Compound	Symmetry	System	Theory	Remark	Result	expt.
TaS2	-	sheet, +2% biaxial strain in its plane	GGA-PBE	-	mean distance to the nearest neighbour 2.500 Å; height between the outermost atoms 3.087 Å; shortest distance from Ta to its first shell of neighbours 2.500 Å; longest distance from Ta to its first shell of neighbours 2.500 Å	-
AuAlF4	Cmmm	-	GGA-PBE	doubtful	mean electronic relative permittivity 2.942; long-wavelength refractive index (mean over directions) 1.715	-
NaGe3P3	Pmc21	-	HSE03	-	calculated band gap 1.58 eV	band gap = 2.06 eV (powder, diffuse reflectance)
GeSi2O6	C222	-	GGA-PBEsol	-	mean electron mass 0.54 electron masses	-
FeCoB	Ima2	(001) biaxial strain, ε = +1.5%	GGA-PBEsol	-	volume 8.7 Å³ per atom	-
copper cobalt tin selenide	Fmm2	+0.75% [100]/[010] shear strain	DFT-LDA	-	mean distance to the nearest neighbour 2.329 Å; shortest distance from Cu to its first shell of neighbours 2.351 Å; longest distance from Cu to its first shell of neighbours 2.354 Å	-
TaTiO4	Cmmm	-	DFT-LDA	-	net moment 0.00 μB per atom	-
Mn2ReCSn	P4/mmm	+1% biaxial (001) strain at constant perpendicular cell length	GGA-PBE	-	net moment 0.54 μB per atom	-
In2AlGaAs4	P3m1	under 6 GPa	GGA-PBE	-	calculated band gap 0.22 eV	-
ErNi2Sn	P63/mmc	-	GGA-PBE	-	lattice constant a 5.396 Å; lattice constant c 16.44 Å	-
silicon	-	-	GGA-PBE	-	shear modulus (Hill average) 62.22 GPa; Young's modulus (Hill average) 151.4 GPa; elastic constant C11 152.7 GPa; elastic constant C12 57.02 GPa; elastic constant C44 74.17 GPa	shear modulus = 67 GPa (polycrystal, 298 K), Young's modulus = 160 GPa (roughly), C11 = 165.78 GPa (single crystal, 298 K), C12 = 63.9 GPa (diamond, 300 K), C44 = 79.51 GPa (300 K)
Ga3AlN3Sb	P3m1	-	MACE-MPA-0 (machine-learned potential)	without LO-TO splitting	top optical phonon 641 cm⁻¹	-
NbPtSe4	P2/m	under 6 GPa	GFN1-xTB (tight binding)	doubtful: it relaxed to a cell whose proportions differ from the given one's by over 8%	volume 16.8 Å³ per atom	-
ordered Cd0.75Hg0.25Te	P3m1	(0001) biaxial strain, ε = -0.5%	GGA-PBEsol	-	lattice constant a 4.568 Å; lattice constant c 30.22 Å; density 6.375 g/cm³; mean distance to the nearest neighbour 2.807 Å; shortest distance from Te to its first shell of neighbours 2.805 Å; longest distance from Te to its first shell of neighbours 2.821 Å	-
wurtzite GaSb	P63mc	-1% biaxial strain in the (0001) plane	GGA-PBEsol	doubtful: the gap is so narrow that the bands may be crossed or inverted	calculated band gap 0.07 eV	GaSb (P63mc): band gap = 0.84 eV (nanostructure, monochromated valence EELS onset)
LuNbN2Br2	-	two-dimensional crystal, with the lattice vectors of ScNbN2Br2	TPSS	-	calculated smallest direct gap 0.886 eV	-